Simulation summary

MoReCl7 (P1) by r2SCAN+U -> calculated direct gap Eg^dir 1.65 eV
CsCuZrTe3 (P21/m) by HSE06 -> calculated direct gap Eg^dir 0.58 eV
GaCrSbO6 (P42nm) by r2SCAN+U -> calculated direct gap Eg^dir 0.95 eV
Na3Mg2SbO6 (C2/m) by HSE06 -> calculated direct gap Eg^dir 5.29 eV
CsSbAs2O6 (P-3m1) by HSE06 -> calculated direct gap Eg^dir 3.86 eV
orthorhombic thallium iodide by r2SCAN+rVV10 -> calculated direct gap Eg^dir 2.40 eV; vs observed: band gap = 2.79 eV
RhTeI (C2/m) by HSE06 -> calculated direct gap Eg^dir 1.56 eV
CsYSe2 (P63/mmc) by HSE06 -> calculated direct gap Eg^dir 3.49 eV
Na3Be2Ge3As (Cmcm) by HSE06 -> calculated direct gap Eg^dir 0.39 eV
wurtzite manganese telluride by r2SCAN+rVV10 -> calculated direct gap Eg^dir 2.07 eV; vs observed: MnTe (P63mc): smallest direct gap = 2.7 eV (film, UV-Vis absorption)
Li2AlBO4 (I-4) by HSE06 -> calculated direct gap Eg^dir 8.21 eV
KAgO (I4/mmm) by r2SCANh -> calculated direct gap Eg^dir 2.79 eV, density ρ 4.11 g cm⁻³, energy above the lowest-energy combination of other phases -78 meV atom⁻¹; vs observed: KAgO (tetragonal, I-4): density = 4.01 g/cm³ (directly measured density)
potassium hexahydridoaluminate (Fm-3m) by HSE06 -> calculated direct gap Eg^dir 4.30 eV, density ρ 1.63 g cm⁻³, energy above the lowest-energy combination of other phases 17 meV atom⁻¹
(C2H8N)2(Br2)Br2 (P-1) by r2SCAN+D4 -> calculated direct gap Eg^dir 2.45 eV
beta-zirconium nitride chloride by HSE06 -> calculated direct gap Eg^dir 3.18 eV; vs observed: smallest direct gap = 3.4 eV (at an unstated temperature, by optical absorption)
Li5V3O8 (C2) by r2SCAN -> calculated direct gap Eg^dir 0.45 eV
NaTlTc2O8 (I-4) by r2SCAN -> calculated direct gap Eg^dir 2.62 eV
lithium fluoride (Fm-3m) by PBEsol -> calculated direct gap Eg^dir 9.05 eV; vs observed: optical gap = 12.61 eV (at an unstated temperature)
quaternary Heusler TiFeCoAl by HSE06 -> calculated direct gap Eg^dir 1.45 eV
rubidium auride (Pm-3m) by HSE06 -> calculated direct gap Eg^dir 1.81 eV
chromium sulfide chloride (I41md) by HSE06 -> calculated direct gap Eg^dir 2.77 eV
CsBrO4 (I41/amd) by HSE06 -> calculated direct gap Eg^dir 5.61 eV
Ba2BiO2(AsO4) (Amm2) by HSE06 -> calculated direct gap Eg^dir 2.34 eV, density ρ 6.16 g cm⁻³, energy above the lowest-energy combination of other phases 158 meV atom⁻¹
Cs2Pt (P63/mmc) by HSE06 -> calculated direct gap Eg^dir 2.59 eV
BiHgO2I (C2/c) by HSE06 -> calculated direct gap Eg^dir 2.46 eV
YCuOSe (P4/nmm) by r2SCANh -> calculated direct gap Eg^dir 2.45 eV, density ρ 6.28 g cm⁻³, energy above the lowest-energy combination of other phases -10 meV atom⁻¹; vs observed: optical gap = 2.58 eV (polycrystal, bulk)
GaSbO3 (R-3) by r2SCAN+D4 -> calculated direct gap Eg^dir 3.70 eV
AcTeI (P4/nmm) by HSE06 -> calculated direct gap Eg^dir 1.41 eV
Na3SnIrO5 (C2/m) by HSE06 -> calculated direct gap Eg^dir 2.75 eV
KOH·4H2O (Amm2) by r2SCAN+rVV10 -> calculated direct gap Eg^dir 5.55 eV
Sc2BPS6 (R3) by HSE06 -> calculated direct gap Eg^dir 2.55 eV
PbCuO2 (P4/nmm) by HSE06 -> calculated direct gap Eg^dir 1.86 eV